With DFT-HSE06, we obtain for an ultrathin sheet of HfSnS₂Se₂ (uniaxial strain εyy = -1.5%, y in-plane and ⊥ shortest lattice vector) (remark: doubtful) an ionisation energy of 6.3 eV.

Calculations on tetragonal PbTiO3 (P4mm) (+3% biaxial strain in the (110) plane, other dimensions held) with PET-MAD-S 1.6 (machine-learned potential) yield a strain energy of 13.81 meV atom⁻¹ and an average in-plane stress (tensile positive) of 5.242 GPa.

With DFT-PBE, we obtain for rhombohedral CdMnTe₂ (R3m) (-1.5% strain applied along the [11-20] axis) (remark: not the ground state) a largest single-site spin moment (m_max) of 4.301 Bohr magnetons, a strain energy of 0.874 meV atom⁻¹ and a longitudinal stress in uniaxial tension (+) or compression (−) of -0.542 GPa.

Calculations on monoclinic SnSiO₃ (P2/c) with SevenNet-l3i5 (machine-learned potential) yield a B0 of 66 GPa.

Calculations on orthorhombic Hf₂ZrNbO₈ (C222) with MACE-MPA-0 (machine-learned potential) yield a V/N of 14 A^3/atom.

With DFT-PBEsol, we obtain for hexagonal WAsBr (P-6m2) a density of states N(E) averaged over approximately EF ± 0.2 eV of 0.756 states/eV per atom.

Calculations on cubic Cs₂TlBiBr₆ (Fm-3m) (biaxial ε∥ = -0.8%, (001) plane) with DFT-PBE yield a ρ of 4.409 g/cm^3, a mean distance to the closest neighbouring atom of 3.171 angstrom, a minimum first-shell coordination distance d_min of Br of 2.866 angstrom, a longest center-to-vertex distance in the Br coordination polyhedron of 3.181 angstrom and a lattice strain Δd/d0 of the (001) planes of 0.229 %.

Calculations on orthorhombic ZrSi₂O₆ (C222) (-1% strain applied along the [100] axis) with optB88-vdW yield a conduction-band effective mass of 0.66 m₀.

Calculations on MoTiN2 (P-6m2) with PET-MAD-S 1.6 (machine-learned potential) yield a B0 of 239 GPa.

Calculations on trigonal Ga₂AlN₃ (P3m1) with DFT-PBEsol yield a conduction-band effective mass of 0.22 m₀.

Calculations on orthorhombic ordered PbZr₀.₅Hf₀.₅O₃ (Pmm2) (biaxial ε∥ = -1%, (001) plane) with DFT-r2SCAN yield a calculated bandgap energy of 2.7 eV.

Calculations on hexagonal Ti₂GaB (P6₃/mmc) with DFT-r2SCAN yield a ΔEf of -0.5 eV per atom.

With MACE-MPA-0 (machine-learned potential), we obtain for hexagonal Pd₆GeSi₂ (P-62m) a C44 of 83.12 GPa, a Poisson's ratio from the Hill-averaged bulk and shear moduli of 0.382, a longitudinal wave velocity of the polycrystalline aggregate of 4.835 km s⁻¹, a vt (polycrystal) of 2.115 km s⁻¹ and a Debye temperature from elastic constants of 289.3 K.

Calculations on an ultrathin sheet of Bi₄OSe₅ with SevenNet-l3i5 (machine-learned potential) yield a ΔEf of -0.5 eV per atom.

With SCAN, we obtain for trigonal PtNi₃Cu₂Al₄ (P3m1) (biaxial ε∥ = +1%, (10-10) plane) a calculated bandgap energy of 0.0 eV.

Measurements on unstrained SiC (R3m) find a volume of 10.33 Å³/atom (diffraction). Calculations on 4H-silicon carbide (+1% strain applied along the [0001] axis) with GFN1-xTB (tight binding) yield a V/N of 11 A^3/atom.